Calculated properties

Task: estimate the vdW-DF3-opt2 result for Ca<sub>3</sub>SnSe<sub>4</sub> (Pm-3m, No. 221) (remark: doubtful: the gap is so narrow that the bands may be inverted).
Answer: directionally averaged hole effective mass (harmonic mean) 0.031 m0

Task: estimate the r²SCAN result for the (110) surface of Au3Cu2Ge (P4/mmm) (4.4 Å film).
Answer: WF 4.71 eV

Q: What does r2SCAN+rVV10 give for P substituting for S in a sheet of ordered InTe<sub>0.5</sub>S<sub>0.5</sub> (1 in 9)?
A: The M<sub>tot</sub> per cell is 1 μ_B and the maximum spin magnetic moment on a single atom is 0.396 μ_B.

Q: What does r²SCAN give for the neutral Ag vacancy (next to 8 Ag, 4 Mg and 2 Y) in MgY<sub>2</sub>Ag<sub>5</sub> (I4/mmm, No. 139) (32-atom cell, from the pure elements)?
A: The formation enthalpy is 0.93 eV.

Task: estimate the r2SCAN+rVV10 result for Ca substituting for Mg in Rb2MgMnF6 (P4/mmm) (1 in 4) (remark: not the ground state).
Answer: energy of substitution -0.81 eV

Task: estimate the rVV10 result for MoVSe<sub>4</sub> (P-6m2, No. 187).
Answer: N(E) within ~0.4 eV of E<sub>F</sub> 0.265 states/eV per atom, spin polarization ratio near the Fermi energy -30.94 % and maximum spin magnetic moment on a single atom 0.877 μ_B

Task: estimate the r2SCAN+SOC result for In substituting for Mg (site 2 of 3) in BaMg<sub>6</sub>Ag<sub>2</sub> (P4/mmm, No. 123) (8.33% In).
Answer: N(E) within ~0.4 eV of E<sub>F</sub> 0.463 states/eV per atom

Q: What does GGA-PBEsol give for Nb substituting for Si in beta-NaFeO2-type MgSiN<sub>2</sub> (1 in 8)?
A: The M<sub>tot</sub> per cell is 1 μ_B.

Q: What does GGA-PBEsol give for InMnGaF<sub>6</sub> (P312, No. 149)?
A: The maximum spin magnetic moment on a single atom is 4.352 μ_B.

Q: What does GGA-PBEsol give for Nb<sub>5</sub>Ni (Cmmm, No. 65)?
A: The V/N is 16.3 Å^3/atom.
Experimentally, Nb5Ni (Fd-3m) has a volume of 16.44 Å³/atom (diffraction).

Q: What does r²SCAN give for the (10-10) facet of Sc<sub>4</sub>IrCu<sub>2</sub>Zn (R-3m, No. 166) (5.3 Å film)?
A: The surface energy is 1.62 J/m².

Task: estimate the r²SCAN result for ordered In<sub>0.5</sub>Al<sub>0.5</sub>N (R3m, No. 160).
Answer: lattice parameter a 3.302 angstrom and length of lattice vector c 32.89 angstrom

Task: estimate the r²SCAN result for the (100) facet of MoAlSb (I4mm, No. 107) (3.4 Å film).
Answer: surface energy 1.67 J/m²

Task: estimate the GGA-PBEsol result for the neutral S vacancy (next to 1 Hg and 3 Zn) in Mg<sub>2</sub>HgZnS<sub>4</sub> (P3m1, No. 156) (32-atom cell, from the pure elements).
Answer: formation enthalpy 2.23 eV

Task: estimate the MS0 result for Cu$_2$PrP$_2$ (P4/nmm).
Answer: calculated band gap 0.00 eV

Task: estimate the PET-MAD-S 1.6 (machine-learned potential) result for BaCa2Au2 (Cmc21).
Answer: E<sub>f</sub> -0.68 eV per atom